DFT results

crystal	space group	system	functional	result	observed
lead hexaselenohypodiphosphate (Pb2P2Se6)	#148	-	r²SCAN+rVV10	largest principal effective mass of holes 0.76 m0; separation ΔE between the top valence band and the next lower band at the hole band edge 0.44 eV; minimum energy separation to the next conduction band for states near the CBM 0.80 eV; smallest energy separation to the next band among states near the valence band maximum 0.26 eV; mean valence-band hole mass parallel to the layers 0.76 m0	-
RhHgCd	Pmmm	-	r²SCAN	theoretical E_gap 0.0 eV	-
lithium metathiogermanate (Li2GeS3)	#12	-	r²SCAN	formation energy from the elements -1.0 eV atom⁻¹	-
ZnAgAsO4	#82	-	r²SCAN	magnetic moment per atom 0.0 Bohr magnetons per atom	-
Sr2P2F13Cl	#5	-	r²SCAN	signed distance to the hull of all other phases (positive above) 29 meV/atom	-
LuTlLi2O4	#26	-	r²SCAN	static dielectric constant κ 16	-
barium zincate (BaZnO2)	#152	-	r²SCAN, averaged at 300 K	average effective mass of holes 4.02 m0	-
Cd2ZnTeO6	P21/c	-	r²SCAN+rVV10	crystal density 7.45 g cm⁻³; signed distance to the hull of all other phases (positive above) 13 meV/atom; E_coh per atom 3.81 eV atom⁻¹	-
YLi3Sb2	#164	-	HSE06	theoretical E_gap 0.1 eV	-
PdLaSi	#187	-	PBEsol	formation energy from the elements -0.9 eV atom⁻¹	-
LiInTe2	I41/amd	-	r²SCAN+rVV10	formation energy from the elements -0.6 eV atom⁻¹	-
Rb4O(CN2)	C2/m	-	r²SCAN+rVV10	crystal density 3.31 g cm⁻³; signed distance to the hull of all other phases (positive above) 53 meV/atom; E_coh per atom 3.68 eV atom⁻¹	-
KBC4N4	#88	-	r²SCAN+rVV10	minimum optical vibrational frequency 90 cm⁻¹; highest optical phonon frequency for q → 0 including the nonanalytic term 2299 cm⁻¹; combined spectral width of the hyperbolic regions 70 cm⁻¹; lowest polar transverse optical phonon frequency ω_TO 114 cm⁻¹	-
SnGaCaH	#156	-	r²SCAN+rVV10	largest principal effective mass of holes 0.57 m0; separation ΔE between the top valence band and the next lower band at the hole band edge 0.00 eV; minimum energy separation to the next conduction band for states near the CBM 0.69 eV; smallest energy separation to the next band among states near the valence band maximum 0.00 eV; heavier-carrier mean m* 0.30 m0; contrast in directionality between electrons and holes 7.2	-
RuMg2H6	#225	-	r²SCAN+rVV10	theoretical E_gap 3.5 eV	-
CuCsSe	#63	-	HSE06	formation energy from the elements -0.8 eV atom⁻¹	-
Li3VO4	P63mc	-	r²SCAN	crystal density 2.70 g cm⁻³; signed distance to the hull of all other phases (positive above) -149 meV/atom; E_coh per atom 5.15 eV atom⁻¹	-
Ir3DyB2	#191	-	anisotropic Eliashberg theory in PBEsol	superconducting critical temperature T_c (anisotropic Migdal–Eliashberg) 6.3 K	-
PdSeS	#198	-	isotropic Eliashberg theory in PBEsol	superconducting critical temperature T_c from the isotropic Eliashberg equations 9.2 K	-
Pb7TlS8	#225	-	PBEsol	formation energy from the elements -0.5 eV atom⁻¹	-
tetragonal TlInSe2	I4/mcm	-	r²SCAN, of the electrons alone, at long wavelengths	double refraction 0.151; refraction index 2.900	refractive index = 3.26 (at 1150 nm, along c, Sellmeier fit to earlier ellipsometry data)
VNaSb2	#187	element: Sb	r²SCAN, with a core hole	average Sb 3d5/2 core-electron binding energy (CEBE) in the core-hole approach 527.75 eV; site-to-site spread in Sb 3d5/2 binding energy (max − min) 0.53 eV	-
PdRhLu2	#225	-	phonons alone in r²SCAN, at 300 K	electron λ_mfp (300 K, r2SCAN) 16.6 nm	-
Ca3GeBr2	#71	-	r²SCAN+rVV10	static dielectric constant κ 19	-
GaScO3	#12	-	r²SCAN	cell volume per atom 12 Å^3/atom	-
Ni2NaS3	#166	-	HSE06	theoretical E_gap 1.4 eV	-
TiTc3	P4/mmm	-	r²SCAN	signed distance to the hull of all other phases (positive above) 46 meV/atom; N(E_F) 0.68 per eV per atom	-
BaSi2Se5	#227	-	r²SCAN+rVV10 with independent particles and HSE06's gap, at long wavelengths	long-wavelength birefringence in the independent-particle approximation 0.000	-
HgCd	P4/mmm	-	r²SCAN+rVV10	cell volume per atom 22 Å^3/atom	-
Cs2Se2	#71	-	PBEsol	formation energy from the elements -1.0 eV atom⁻¹	-
LiGa2	P4/nmm	-	r²SCAN	crystal density 4.54 g cm⁻³; E_coh per atom 2.60 eV atom⁻¹; N(E_F) 0.222 per eV per atom	-
Co2NbYGe2Si2	#71	-	r²SCAN	magnetic moment per atom 0.0 Bohr magnetons per atom	-